Computed values

| Compound | Symmetry | System | Theory | Remark | Result | lab value |
|---|---|---|---|---|---|---|
| BaMnCoAs$_2$ | I$\bar{4}$m2, #119 | - | DFT (PBE) | doubtful | mean atomic volume 21 Å^3/atom | - |
| ZrTiO4 | Pmc21 | - | SevenNet-0 (machine-learned potential) | - | formation energy -3.1 eV atom⁻¹ | ZrTiO4 (alloy, Pbcn): formation enthalpy = -2024 kJ/mol (298 K, oxide-melt solution calorimetry) |
| TiFeTe4 | P2/m | - | DFT (PBEsol) | not the ground state | theoretical bandgap energy 0.0 eV | - |
| SnPtS$_4$ | P2/m, #10 | -1% biaxial strain in the (001) plane | PBE+D3(BJ) | doubtful | electron band mass 0.46 mₑ | - |